Simulation summary

Within r2SCAN meta-GGA, the (11-20) surface of TaSiC2 in R3m (6.4 Å film) is found to have an ionisation energy of 4.35 eV.

Within GGA-PBEsol, a two-dimensional structure of In6 S1 Te5 (remark: doubtful) is found to have an ionisation energy of 5.27 eV.

A two-dimensional structure of Ga4 S3 Se1 in Cm (3 layers thick) was studied in PBE0@PBE (remark: doubtful), where its ionisation energy equals 6.60 eV.

As measured, Sb2 Se3 (orthorhombic, Pbnm setting, Pnma) has an ionisation energy of 5.13 eV ((100) face, XPS valence band edge and secondary electron cut-off). A two-dimensional structure of Sb2 Se3 in Pnma (4 layers thick) was studied in r2SCAN meta-GGA, where its ionisation energy equals 5.14 eV.

A two-dimensional structure of In1 S1 in P6<sub>3</sub>/mmc (4 layers thick) was studied in r2SCAN+D3(BJ), where its ionisation energy equals 6.14 eV.

Within DFT-LDA, the (110) facet of zincblende SiC (H-passivated thin film, t = 6.2 Å) is found to have an ionisation energy of 5.30 eV.

Within r2SCAN meta-GGA, the (100) facet of tetragonal HfO<sub>2</sub> (7.1 Å thick layer) is found to have an ionisation energy of 6.13 eV.

The (100) facet of K1 La1 O6 Ti2 in I-42m (11.1 Å thick layer) was studied in DFT-LDA, where its ionisation energy equals 6.28 eV.

A sheet of AlBr3 in C2/m (2 layers) was studied in HSE06@PBE, where its ionisation energy equals 7.78 eV.

The (10-10) surface of wurtzite SiGe in P63mc (10.1 Å film, hydrogen-capped) was studied in GGA-PBEsol, where its ionisation energy equals 4.36 eV.

Within r2SCAN+D3(BJ), the (001) facet of F2 Pb1 in P4<sub>1</sub>2<sub>1</sub>2 (6.0 Å thick layer) is found to have an ionisation energy of 6.27 eV.

Within GGA-PBEsol, the (010) surface of CdZn4S4Te in R3m (8.0 Å film) is found to have an ionisation energy of 5.60 eV.

The (010) facet of Al1 Ga2 In1 P4 in Cm (3.9 Å thick layer) was studied in r2SCAN meta-GGA, where its ionisation energy equals 5.97 eV.

A sheet of GeP was studied in HSEsol, where its ionisation energy equals 6.10 eV.

A two-dimensional structure of Mo1 Se4 W1 in Pmmn (2 layers thick) was studied in HSE06 hybrid DFT, where its ionisation energy equals 5.42 eV.

Within revTPSS, a neutral missing S atom (v<sub>S</sub>) (next to 3 Bi) in a sheet of Bi1 S4 Sb1 Sn1 (cell size N<sub>atoms</sub> = 28) is found to have an ionisation energy of 5.24 eV.

The (001) facet of CsGaS<sub>2</sub>-mC16 in C2/c (16.6 Å thick layer) was studied in HSE06@PBE, where its ionisation energy equals 6.01 eV.

Within GGA-PBEsol, the (110) facet of Ru1 Te1 Ti1 in F-43m (8.6 Å thick layer) is found to have an ionisation energy of 4.10 eV.

Within HSE06@PBE, a two-dimensional structure of Pb1 Se1 in Cmcm (2 layers thick) is found to have an ionisation energy of 4.78 eV.

Within HSE06 hybrid DFT, the (11-20) facet of CuPt-type InGaAs<sub>2</sub> (10.4 Å thick layer) is found to have an ionisation energy of 5.27 eV.

Within GGA-PBE, the (001) facet of Ge (H-passivated thin film, t = 10.0 Å) is found to have an ionisation energy of 4.72 eV.

The (010) facet of Al1 Ga1 In2 N4 in Cm (5.0 Å thick layer) was studied in HSE06@PBE, where its ionisation energy equals 6.09 eV.

Within HSE06@PBE, a (100)-oriented film of O2 Zr1 (~7 Å thick, outermost O replaced by S) is found to have an ionisation energy of 7.20 eV.

Within GGA-PBEsol, the (11-20) facet of Mg1 O2 Zn1 in R3m (8.2 Å thick layer) is found to have an ionisation energy of 5.60 eV.

Within SCAN, a two-dimensional structure of Br1 Cl5 Cr2 (remark: doubtful) is found to have an ionisation energy of 7.23 eV.

The (111) facet of antifluorite Rb<sub>2</sub>Se (9.2 Å thick layer) was studied in HSE06@PBE, where its ionisation energy equals 3.71 eV.

Within GGA-PBE, the (001) facet of Cl1 Hg2 P3 in C2/c (3.7 Å thick layer) is found to have an ionisation energy of 5.21 eV.

The (110) facet of Hf1 O4 Ti1 in C2/m (10.9 Å thick layer) was studied in GGA-PBEsol, where its ionisation energy equals 7.30 eV.

The (100) facet of Li3 P1 S4 in I-42m (13.9 Å thick layer) was studied in PBE0@PBE, where its ionisation energy equals 6.82 eV.

Within PBE+D3(BJ), a sheet of WSTe in R3m (1 layer) (remark: doubtful) is found to have an ionisation energy of 5.74 eV.

Within GGA-PBEsol, the (110) facet of rocksalt ScN (6.4 Å thick layer) is found to have an ionisation energy of 3.56 eV.

The (100) surface of Si3Ge2Sn in Imm2 (6.1 Å film, hydrogen-capped) was studied in GGA-PBEsol, where its ionisation energy equals 4.59 eV.